Calculated properties

At the HSE level, Ruddlesden-Popper Sr2TiO4 shows an aa component of the lattice thermal conductivity tensor at 300 K (phonon Boltzmann equation, DFT-HSE06) of 6.25 W m-1 K-1, a lattice thermal conductivity κb at 300 K from HSE06 BTE calculations of 6.25 W m-1 K-1, a phonon thermal conductivity along c at 300 K from Boltzmann transport calculations with the HSE06 hybrid functional of 4.67 W m-1 K-1, a phonon mean free path at which the normalized cumulative κL reaches 0.5 (BTE with HSE06, T = 300 K) of 8.0 nm, an isotropic average of κl at 300 K in the absence of isotopic disorder (HSE06 Boltzmann transport calculation) of 5.74 W m-1 K-1 and a four-phonon scattering fraction for heat-carrying phonons at 300 K (BTE, HSE06) of 11.6 %. In experiments on Sr2TiO4 (I4/mmm), the thermal conductivity is 2.9 W/(m K) (film, 200 nm, along c, 295 K, time-domain thermoreflectance).

At the HSE level, arsenopyrite-type IrN2 shows an aa component of the lattice thermal conductivity tensor at 300 K (phonon Boltzmann equation, DFT-HSE06) of 164.02 W m-1 K-1, a lattice thermal conductivity κb at 300 K from HSE06 BTE calculations of 199.49 W m-1 K-1, a phonon thermal conductivity along c at 300 K from Boltzmann transport calculations with the HSE06 hybrid functional of 178.63 W m-1 K-1, a phonon mean free path at which the normalized cumulative κL reaches 0.5 (BTE with HSE06, T = 300 K) of 393.4 nm, an isotropic average of κl at 300 K in the absence of isotopic disorder (HSE06 Boltzmann transport calculation) of 191.87 W m-1 K-1 and a four-phonon scattering fraction for heat-carrying phonons at 300 K (BTE, HSE06) of 1.5 %.

According to HSE, CrVO4-type TiPO4 (remark: without scattering by spins) has an aa component of the lattice thermal conductivity tensor at 300 K (phonon Boltzmann equation, DFT-HSE06) of 19.27 W m-1 K-1, a lattice thermal conductivity κb at 300 K from HSE06 BTE calculations of 14.51 W m-1 K-1, a phonon thermal conductivity along c at 300 K from Boltzmann transport calculations with the HSE06 hybrid functional of 13.72 W m-1 K-1, an isotropic average of κl at 300 K in the absence of isotopic disorder (HSE06 Boltzmann transport calculation) of 15.96 W m-1 K-1 and a HSE06 BTE lattice thermal conductivity κL in the best-conducting direction at 300 K of 19.27 W m-1 K-1.

According to HSE, BeCdGe2P4 in I-4, tetragonal has an aa component of the lattice thermal conductivity tensor at 300 K (phonon Boltzmann equation, DFT-HSE06) of 22.85 W m-1 K-1, a lattice thermal conductivity κb at 300 K from HSE06 BTE calculations of 22.85 W m-1 K-1, a phonon thermal conductivity along c at 300 K from Boltzmann transport calculations with the HSE06 hybrid functional of 19.47 W m-1 K-1, a phonon mean free path at which the normalized cumulative κL reaches 0.5 (BTE with HSE06, T = 300 K) of 415.6 nm, an isotropic average of κl at 300 K in the absence of isotopic disorder (HSE06 Boltzmann transport calculation) of 23.62 W m-1 K-1 and a four-phonon scattering fraction for heat-carrying phonons at 300 K (BTE, HSE06) of 6.5 %.